With PBEsol, we obtain for Sr$_{12}$Ag$_2$TlIn (space group Cmmm) an E$_{form}$ of -0.17 eV/atom.
With LDA+SOC, we obtain for 4Hb-TaS2 (space group P63/mmc) a density of states within about 0.4 eV of the Fermi energy of 0.534 states/eV per atom.
With LDA, we obtain for AlB$_2$N$_3$ (space group P$\bar{6}$m2) (remark: doubtful: the gap is so narrow that the bands may be crossed or inverted) a calculated band-gap energy of 0.06 eV.
With rSCAN, we obtain for PdPtSe$_2$O$_6$ (space group P$\bar{1}$) (-2% uniaxial strain along [001]) a reciprocal of the direction-averaged inverse hole effective mass of 2.150 m_e.
Calculations on Sn$_2$BiGaSe$_2$S$_3$ (space group Cm) with PBEsol yield a ρ$_{calc}$ of 5.575 g/cc, a mean nearest-neighbour distance of 2.504 Å, a unit-cell edge length a of 12.52 Å, a unit-cell edge length b of 5.727 Å, a c-axis lattice parameter of 8.933 Å and a lattice angle β of the conventional cell of 134.2 degrees.
With SevenNet-l3i5 (machine-learned potential), we obtain for UWN$_4$ (space group P4/mmm) (+1.5% biaxial strain in the (001) plane, other dimensions held) a ΔE vs. the undeformed cell of 11.13 meV atom⁻¹ and a mean in-plane stress (negative in compression) of 10.60 GPa.
Calculations on NaLiPb$_2$Cl$_6$ (space group R3) with PBEsol yield a compression modulus of 21 GPa.
Calculations on Sn$_2$Cd$_3$STe$_4$ (space group C2/m) (on the lattice of Sn2Ge3STe4) with PBEsol yield a density of states within about 0.2 eV of the Fermi energy of 0.237 states/eV per atom.
With r²SCAN, we obtain for TiCu5 (space group F-43m) (+0.5% uniaxial strain along [110]) a density of states within about 0.2 eV of the Fermi energy of 0.668 states/eV per atom, a ΔE vs. the undeformed cell of 0.190 meV atom⁻¹ and a uniaxial stress (+ tensile, − compressive) of 0.947 GPa.
With rVV10, we obtain for C$_5$FeO$_5$ (space group C2/c) (at 6 GPa) a volume of 12.1 Å3/atom. In the lab, C5FeO5 (C2/c) at ambient pressure shows a volume of 16.01 Å³/atom (diffraction).
Calculations on SbGaO2Se (space group P4mm) (+0.75% biaxial strain in the (001) plane) with PBEsol yield an optical absorption threshold at 10 per micron of 2.224 eV, a 589 nm reflectivity of 34.44 %, a real part of the complex refractive index at 589 nm of 3.801, an imaginary refractive index (589 nm) of 0.377, a real part of the complex refractive index at 193 nm of 1.558 and an imaginary refractive index (193 nm) of 2.014.
Calculations on ScCuO$_3$ (space group R$\bar{3}$c) with PBEsol yield a lowest zone-center optical phonon frequency (negative if imaginary) of -196.5 cm⁻¹.
Calculations on C$_{18}$H$_8$B$_2$N$_4$O$_4$ (space group P$\bar{1}$) (at 1 GPa) with optB86b-vdW yield a calculated band-gap energy of 0.42 eV.
Calculations on La$_2$BiAs (space group P4/mmm) (at 0.5 GPa) with PBEsol yield a density of states within about 0.2 eV of the Fermi energy of 0.119 states/eV per atom.
Calculations on ZnAl2O4 spinel (space group Fd-3m) (-0.5% uniaxial strain along [110]) with HSE06 yield a ρ$_{calc}$ of 4.613 g/cc, a mean nearest-neighbour distance of 1.915 Å, a minimum first-shell distance around O of 1.909 Å, a largest O–ligand distance in the first coordination shell of 1.953 Å and an avg. transverse strain ε$_T$ of 0.132 %. In experiments on unstrained ZnAl2O4 (gahnite, Fd-3m), the density is 4.62 g/cm³ (298 K, specific gravity).
Calculations on AlInS2 (space group R-3m) with r²SCAN yield a compression modulus of 63 GPa.